DFT results

We ran PBE0 on In2Ga5Sb7 (R3m) and found that its calculated smallest direct gap is 0.837 eV.
When Mg2CdZnTe4 (Pmm2) (+3.38% shear strain between [010] and [100]) is calculated with r²SCAN, the static dielectric constant is 8.9.
We ran B1WC on Ga3AlPSb3 (Cm) ((010)-plane biaxial strain: +2%) and found that its calculated band gap is 0.59 eV.
When SrPdO3 (C2/m) (+2% biaxial strain in the (010) plane) is calculated with LDA, the volume is 13.2 Å³/atom.
When NbOCl2Br (C2/m) (at a pressure of 4 GPa) is calculated with HSE06+D3(BJ), the lowest optical phonon at the zone centre (negative if imaginary) is -99.02 cm⁻¹.
We ran r²SCAN on Zn4InGaO7 (P6_3/mmc) (uniaxial strain ε = +3% along [1-100]) and found that its volume is 11.9 Å³/atom.
We ran PBEsol0 on cubic GeTe (Fm-3m) and found that its volume is 25.6 Å³/atom. Measurements on it find a volume of 27.27 Å³/atom (diffraction).
When Zr2Au3 (P4/nmm) is calculated with PBEsol, the elastic constant C33 is 263.9 GPa, the elastic constant C44 is 71.23 GPa and the Poisson's ratio (Hill average) is 0.338.
We ran PBEsol on K2Mg2AsP (P4mm) (m/n superlattice, m = 1, n = 1) and found that its bulk modulus is 31 GPa.
When Na2MgGeTe4 (I-42m) is calculated with r²SCAN, the volume is 30.1 Å³/atom.
We ran Stillinger-Weber (force field) on Cd3Zn3SeTe5 (P3m1) (uniaxial strain ε = +2% along [0001]) and found that its volume is 30.3 Å³/atom.
We ran PET-MAD-S 1.6 (machine-learned potential) on CaTlAlS4 (Cmcm) and found that its volume is 24.6 Å³/atom.
When LuSc3In4 (I4/mmm) is calculated with PBEsol, the lowest optical phonon at the zone centre (negative if imaginary) is 42.43 cm⁻¹.
When CsCl2 (C2/m) is calculated with HSE06 (remark: without LO-TO splitting), the highest zone-center phonon frequency is 431 cm-1.
When CuHgAl4 (P4/mmm) is calculated with r²SCAN+SOC, the volume is 17.6 Å³/atom.
When NbMo5 (Cmmm) is calculated with HSE06, the elastic Debye temperature is 479.9 K.
We ran HSE06 on Cu2AlSi (Fm-3m) and found that its formation energy is 0.16 eV/atom.
We ran PET-OMat-S (machine-learned potential) on CsKNaSb (P-3m1) (uniaxial strain ε = -4.5% along [11-20]) and found that its volume is 43.0 Å³/atom.
We ran PBEsol on Ta4GaC2As (P-6m2) and found that its formation energy is -0.61 eV/atom.
We ran LDA on Cd2GeSiP4 (I-4) (in the unit cell of Cd2GeSiAs4) and found that its calculated band gap is 0.43 eV.
We ran PBEsol on YZrTe (P4/nmm) and found that its lowest optical phonon at the zone centre (negative if imaginary) is 87.02 cm⁻¹, its resistivity from phonons at 300 K (in the basal plane) is 17.87 μΩ cm, its resistivity from phonons at 300 K (along c) is 67.31 μΩ cm, its electron-phonon coupling constant λ is 0.268 and its electrons' mean free path at 300 K is 8.914 nm.
We ran r²SCAN+SOC on MgRh2ZnGa2 (P-3m1) and found that its density of states within about 0.2 eV of the Fermi level is 0.373 states/eV per atom.
We ran r²SCAN on In3NAs2 (P3m1) (remark: without LO-TO splitting) and found that its highest zone-center phonon frequency is 495 cm-1.
We ran MACE-MPA-0 (machine-learned potential) on VIr5 (P4/mmm) (on the lattice of VPt5) (remark: without LO-TO splitting) and found that its highest zone-center phonon frequency is 181 cm-1.
We ran HSE12s on ZrIrCoAl (F-43m) and found that its net magnetic moment is 0.25 μB/atom.
When RbYIn2F6 (R3) is calculated with SevenNet-0 (machine-learned potential), the bulk modulus is 11 GPa.
We ran r²SCAN+D3(BJ)-ATM on SrHgO2 (P6_3/mmc) and found that its formation energy is -1.88 eV/atom.
We ran r²SCAN+rVV10 on Mg2ScTaO6 (R3) (+0.75% biaxial strain in the (0001) plane) and found that its volume is 11.0 Å³/atom.
We ran rev-vdW-DF2 on Lu3AsS2 (P-3m1) and found that its calculated band gap is 0.00 eV.
When AuCoSe2 (P63/mmc) is calculated with r²SCAN+rVV10 (remark: doubtful: it includes the strain energy of another functional's geometry), the formation energy is -0.26 eV/atom.
When Hf2Sn2SeS (P4mm) is calculated with r²SCAN, the density is 9.281 g/cm³, the mean distance to the nearest neighbour is 2.746 Å, the lattice constant a is 3.922 Å, the lattice constant c is 8.205 Å and the mean distance from the Sn site to its 8 nearest neighbours is 2.910 Å.
We ran PET-MAD-S 1.6+D3(BJ) (machine-learned potential) on wurtzite MgTe and found that its volume is 33.2 Å³/atom. When it is measured, the volume is 32.42 Å³/atom (diffraction).